DFT results

Task: estimate the r2SCAN meta-GGA result for Sc2TiInO6 (space group #146) (at a pressure of 2 GPa).
Answer: net moment 0.10 μB/atom

Task: estimate the rev-vdW-DF2 result for Mg2Pd6B (space group #225) (+3% [110] uniaxial strain).
Answer: density of states within about 0.2 eV of the Fermi level 0.329 states/eV per atom

Q: What does rev-vdW-DF2 give for CB4Cl6O (space group #160) ([0001]–[11-20] shear strain: +3%)?
A: The energy relative to the unstrained cell is 0.241 meV/atom and the shear stress is 0.119 GPa.

Q: What does HSE06 hybrid DFT give for Cd2TaN3 (space group C2/m) (+2.4% uniaxial strain along [100], other dimensions held)?
A: The mean distance to the nearest neighbour is 2.180 Å, the shortest distance from N to its first shell of neighbours is 2.073 Å and the longest distance from N to its first shell of neighbours is 2.496 Å.

Task: estimate the PET-OMat-S (machine-learned potential) result for ordered PdGe1.5Si0.5 (space group #39).
Answer: volume 17.4 Å³/atom

Task: estimate the HSE06 hybrid DFT result for alpha-Pt2Si (remark: doubtful: it includes the strain energy of another functional's geometry).
Answer: energy of formation -0.87 eV/atom
When it is measured, the formation enthalpy is -213 kJ/mol (298 K).

Task: estimate the DFT (PBEsol) result for Fe3Pt2PdNi6 (space group #25).
Answer: volume 11.9 Å³/atom

Q: What does DFT (PBEsol) give for Cu2InBi (space group #99) (using the Ni2InBi cell parameters)?
A: The density of states within about 0.2 eV of the Fermi level is 0.317 states/eV per atom and the mean Fermi velocity is 10.02 10⁵ m/s.

Q: What does DFT (PBEsol) give for Cr5Au3 (space group #123) (remark: doubtful)?
A: The volume is 14.3 Å³/atom.

Task: estimate the r2SCAN meta-GGA result for hexagonal diamond Si.
Answer: volume 20.2 Å³/atom
As measured, Si (Fd-3m) has a volume of 20.02 Å³/atom (300 K, diffraction).

Task: estimate the DFT-LDA result for V2Fe (space group P-3m1) (on the lattice of V2Ru).
Answer: calculated band gap 0.00 eV

Task: estimate the rVV10 result for C31H19N3 (space group #9) (under biaxial strain of -1.5% in the (001) plane).
Answer: hole mass (harmonic mean over directions) 3.854 m_e, energy relative to the unstrained cell 0.110 meV/atom and mean in-plane stress, positive in tension -0.154 GPa

Task: estimate the r2SCAN meta-GGA result for MnWC2 (space group #194) (remark: doubtful: a missing or small moment may come from starting with too little spin, or none).
Answer: volume 9.3 Å³/atom

Task: estimate the HSE06 hybrid DFT result for Ti4GaC2S (space group #187).
Answer: energy of formation -1.17 eV/atom

Task: estimate the r2SCAN meta-GGA result for Sr2Cu2MgO2Se2 (space group #139).
Answer: calculated band gap 1.71 eV

Task: estimate the r²SCAN+D3(BJ) result for Lu2SeO5 (space group #39) (using the Bi2SeO5 cell parameters).
Answer: mean distance to the nearest neighbour 1.914 Å and mean distance from the Lu site to its first shell of neighbours 2.172 Å

Q: What does PET-OMat-S+D3(BJ) (machine-learned potential) give for C4H20B4Cl2N2O6 (space group #2) (+2.4% [010] uniaxial strain)?
A: The volume is 9.6 Å³/atom.

Task: estimate the PET-OMat-S (machine-learned potential) result for FePd3Ni4 (space group #139).
Answer: elastic constant C44 106.7 GPa, Poisson's ratio (Hill average) 0.308, longitudinal speed of sound in a polycrystal 5.257 km/s, transverse speed of sound in a polycrystal 2.769 km/s and elastic Debye temperature 394.9 K

Task: estimate the r2SCAN meta-GGA result for NaLi2AcP2 (space group #164).
Answer: volume 20.3 Å³/atom

Q: What does SCAN+rVV10 give for AgGaSeSO8 (space group #8)?
A: The volume is 12.4 Å³/atom.

Task: estimate the DFT (PBEsol) result for KNbO3 (space group P4mm).
Answer: volume 12.8 Å³/atom
When it is measured, the volume is 12.98 Å³/atom (diffraction).

Q: What does r2SCAN meta-GGA give for Ti3RuCoCu (space group I4/mmm) (+0.75% biaxial strain in the (001) plane)?
A: The volume is 14.2 Å³/atom.

Q: What does r²SCAN0 give for Na2ScH5 (space group #123)?
A: The calculated band gap is 3.77 eV.

Task: estimate the LDA (VWN) result for La3Ag2NiSn3 (space group #189).
Answer: density of states within about 0.2 eV of the Fermi level 0.731 states/eV per atom